crystal & space group & system & theory & remark & result & observed \\
\hline
BaC₂ & #15 & - & r2SCAN & - & net spin moment 0.0 μB per atom & - \\
Y₂HgO₄ & #227 & - & r²SCANh & - & formation energy per atom -2.8 eV per atom & - \\
NiZnGa & P63/mmc & - & r²SCAN with the coupling to phonons & - & r2SCAN Sommerfeld coefficient 1.98 mJ/(mol K²) & - \\
Sr5Hg2 & C2/c & (201) surface & r2SCAN & - & work function φ 2.6 eV & - \\
stannite Cu2CdSiTe4 & I-42m & - & derived from AMSET without the carriers' screening of phonons (r²SCAN's bands fitted to HSE06's, with spin-orbit coupling), and from the phonons' Boltzmann equation (r²SCAN+rVV10) & - & peak dimensionless figure of merit for electron carriers at 300 K with the calculated phonon thermal conductivity κ_ph 0.092 & - \\
Zr₄Si₃Sb₅ & #115 & - & r2SCAN & - & D_calc 6.87 g/cm3; energy relative to competing phases 27 meV per atom; energy of cohesion 4.75 eV per atom; electronic DOS g(E_F) 0.29 per eV per atom & - \\
Li2CdSnS4 & Pmn21 & - & r2SCAN & - & BTE-calculated LTC along the a axis at 300 K using r2SCAN 7.81 W/mK; lattice thermal conductivity along the b axis at 300 K (BTE, r2SCAN) 3.32 W/mK; c-axis phonon thermal conductivity κ_ph at T = 300 K (Boltzmann transport equation, r²SCAN meta-GGA) 5.70 W/mK; r2SCAN BTE mean free path Λ_50 at 50% thermal conductivity accumulation at 300 K 89.4 nm; average LTC at 300 K excluding isotope scattering, from r2SCAN Boltzmann transport calculations 5.78 W/mK; Γ_4ph/Γ_total of heat-carrying phonons at 300 K (r2SCAN, BTE) 12.0 % & - \\
LaFe₃(BO₃)₄ & #155 & temperature: 600 & HSE06 & - & relative weight of the four-phonon channel in the scattering of phonons that carry heat, from HSE06-based Boltzmann transport at 600 K 24.7 %; thermal-conductivity-weighted median phonon mean free path at 600 K from HSE06 BTE calculations 3.8 nm & - \\
NbVInC & #186 & wavelength: 633, thickness: 10 & PBEsol & - & b* value -4; chroma C* 4; integrated solar absorptance A_sol of an optically flat surface 47 %; light transmittance τ_v of a layer of thickness 10 nm under daylight illumination 19 %; width of the spectral range with hyperbolic behavior 0.00 eV; polarization contrast in reflectance at 633 nm 1 points & - \\
Sc3AsTe2 & C2/m & - & r2SCAN & - & G 45 GPa; Young's modulus 111 GPa & - \\
AlTi4N3 & P63/mmc & - & r²SCAN+rVV10, from the optical spectrum & - & free-carrier plasma frequency ω_p 1.69 eV & - \\
Sc2Ni2Cu & Immm & - & r²SCAN with the coupling to phonons & - & electronic heat capacity coefficient calculated with r2SCAN, after any correction for spin-orbit interaction 8.86 mJ/(mol K²) & - \\
CaNi₂Al(0001) slab & #194 & without spin polarization & r2SCAN & - & work function φ 2.1 eV & - \\
Mg₂Hg(013) slab & #62 & - & PBEsol & - & work function φ 3.9 eV & - \\
Mg3Ni4Al2 & P-3m1 & (0001) surface & r2SCAN & - & E_surf 0.9 J m-2 & - \\
dolomite-type MgCd(CO3)2 & R-3 & - & r²SCAN+rVV10 & - & atomic volume 10 A^3/atom & volume 10.30 Å³/atom (diffraction) \\
CaRh₂O₄ & #62 & - & r2SCAN & - & atomic volume 11 A^3/atom & volume 10.48 Å³/atom (diffraction) \\
Ba2V2Te2O11 & P21/m & - & r²SCAN+U & - & four-phonon contribution to the total scattering rate of heat-carrying phonons at 300 K (BTE, r2SCAN+U) 21.0 % & - \\
CaBi₂Ta₂O₉ & #36 & - & G0W0 with spin-orbit coupling & - & theoretical band-gap energy 4.6 eV & - \\
Pd₂₅Ge₉(10-11) slab & #147 & - & r²SCAN+rVV10 & - & E_surf 1.8 J m-2 & - \\
Sc₃Ni₃Zn & #63 & - & isotropic Eliashberg theory in r²SCAN & - & superconducting critical temperature T_c (isotropic Migdal–Eliashberg, r2SCAN, with any spin–orbit coupling correction) 0.0 K & - \\
Fe2BiO & I41/amd & - & r²SCAN, for the best-conducting or the mean polarisation & above a zero of ε1 at 0.74 eV that is too damped to count & first plasmon energy E_p (best-conducting or mean polarisation) 13.07 eV & - \\
TiVN & #129 & - & r2SCAN & - & D_calc 5.69 g/cm3; energy relative to competing phases -23 meV per atom; energy of cohesion 6.06 eV per atom; electronic DOS g(E_F) 0.43 per eV per atom & - \\
Sc3O3(BO3) & Cm & - & r2SCAN & - & net spin moment 0.0 μB per atom & - \\
Pr2MnTiO6 & P21/c & - & r²SCAN+U & - & bulk modulus B 165 GPa & - \\
KZnSb & #194 & - & HSE06 & - & theoretical band-gap energy 1.4 eV & - \\
SrPdIn₂(170) slab & #63 & - & r2SCAN & - & work function φ 3.1 eV & - \\
LiEr₄Ge₄(101) slab & #62 & - & r2SCAN & - & E_surf 1.2 J m-2 & - \\
YInN₂ & #51 & - & the Wannier-Mott model (on r²SCAN's masses and permittivity) & by the Wannier-Mott model & theoretical binding energy of the exciton associated with the optical gap 0.04 eV & - \\
TbFeB & #129 & - & r²SCAN+DMFT at 600 K with a fixed double counting & 4f levels left out & visible light transmittance of a 10 nm metal film (DMFT) 25 %; energy gap of the paramagnetic phase in the DMFT optical-response calculation 0.0 eV; optical spectral weight ratio SW_DMFT/SW_band (0.5 eV cutoff) 84 %; absorption coefficient at a wavelength of 5000 nm from dynamical mean-field theory 33.9 per μm; DMFT-calculated reflectivity R at λ = 5000 nm 89 %; solar absorptance α_s of a planar surface (DMFT) 45.7 % & - \\
Cu2NiO2 & C2/c & - & r2SCAN & - & theoretical band-gap energy 0.5 eV & - \\
Cr₂Pt₂AlGe & #187 & - & r2SCAN & - & net spin moment 0.0 μB per atom & - \\